Relaxed structures from a DFT study of F on As's site in GaAs (F-43m)

They can include metastable forms and reference structures, such as a clean host or a free molecule. Learned potentials proposed many of the starting structures, and made any amorphous part.

A periodic cell (As26FGa27, charge -4), relaxed in DD-RSH-CAM with forces of up to 0.36 eV/Å left:
54
Lattice="-8.502 0 8.502 0 8.502 8.502 -8.502 8.502 0" pbc="T T T"
Ga -8.205 8.79 0.609
Ga -6.274 8.799 2.582
Ga -5.679 2.849 2.846
As -9.726 9.913 4.041
As -4.247 4.303 4.234
As -7.128 7.047 4.281
Ga -2.611 2.868 5.437
Ga -5.723 5.666 5.689
Ga -8.572 8.447 5.667
Ga -14.178 8.481 5.727
As -12.517 9.946 6.851
As -7.134 4.218 7.122
As -9.951 7.028 7.139
As -4.264 7.089 7.093
As -7.123 9.91 7.072
As -9.908 12.802 7.074
Ga -5.408 2.923 8.216
Ga -14.17 5.741 8.504
Ga -11.397 8.482 8.521
Ga -5.684 8.513 8.512
Ga -8.517 11.351 8.505
Ga -11.385 14.141 8.549
Ga -11.246 2.854 8.563
Ga -8.57 5.591 8.611
F -14.591 9.831 8.777
As -7.098 7.073 9.94
As -9.94 9.913 9.933
As -7.113 12.787 9.942
As -9.968 15.542 9.926
As -12.916 7.255 9.995
As -4.245 9.911 9.953
As -12.804 12.684 9.965
As -9.857 4.182 10.117
Ga -16.455 10.878 10.794
Ga -11.395 5.767 11.233
Ga -8.535 8.48 11.378
Ga -11.437 11.214 11.42
Ga -14.265 14.092 11.406
Ga -8.6 14.14 11.411
Ga -11.339 16.939 11.386
As -12.941 9.77 12.703
As -15.763 12.69 12.704
As -9.969 7.099 12.804
As -7.095 9.916 12.785
As -9.973 12.644 12.816
As -12.795 15.528 12.787
Ga -14.214 11.36 14.095
Ga -11.343 8.637 14.202
Ga -11.385 14.098 14.226
Ga -16.907 14.265 14.225
Ga -8.579 11.219 14.285
As -12.797 12.687 15.649
As -15.653 15.747 15.736
As -9.841 9.767 15.805

A periodic cell (As26FGa27, charge -3, net moment 1 μB), relaxed in DD-RSH-CAM with forces of up to 0.14 eV/Å left:
54
Lattice="-8.502 0 8.502 0 8.502 8.502 -8.502 8.502 0" pbc="T T T"
Ga -5.678 2.844 2.835
As -9.812 9.844 4.134
As -4.236 4.294 4.212
As -7.108 7.071 4.281
Ga -2.643 2.886 5.473
Ga -5.697 5.661 5.666
Ga -8.559 8.423 5.711
Ga -14.188 8.487 5.719
As -12.532 9.928 6.867
As -7.112 4.225 7.096
As -4.264 7.073 7.096
As -7.11 9.908 7.077
As -9.883 12.792 7.067
As -9.947 7.009 7.168
Ga -5.422 2.887 8.223
Ga -11.288 2.88 8.549
Ga -14.191 5.785 8.527
Ga -11.389 8.489 8.53
Ga -5.682 8.505 8.514
Ga -8.503 11.345 8.508
Ga -11.354 14.142 8.528
Ga -8.553 5.559 8.607
F -14.682 9.881 8.854
Ga -16.88 8.883 8.952
As -7.093 7.054 9.933
As -9.927 9.913 9.933
As -4.246 9.91 9.943
As -12.784 12.693 9.938
As -7.105 12.793 9.937
As -9.957 15.571 9.916
As -12.912 7.277 10.017
As -9.813 4.103 10.104
Ga -16.589 10.624 10.925
Ga -11.363 5.735 11.22
Ga -14.617 8.874 11.253
Ga -8.522 8.472 11.363
Ga -11.385 11.268 11.399
Ga -14.266 14.06 11.387
Ga -8.567 14.177 11.384
Ga -11.379 16.919 11.38
As -15.754 12.611 12.658
As -9.945 7.07 12.781
As -12.83 9.858 12.778
As -7.095 9.916 12.769
As -9.96 12.717 12.794
As -12.827 15.51 12.781
Ga -14.203 11.385 14.135
Ga -11.335 8.541 14.189
Ga -8.561 11.275 14.223
Ga -11.388 14.127 14.227
Ga -16.894 14.234 14.198
As -9.92 9.86 15.684
As -12.814 12.748 15.664
As -15.676 15.77 15.739
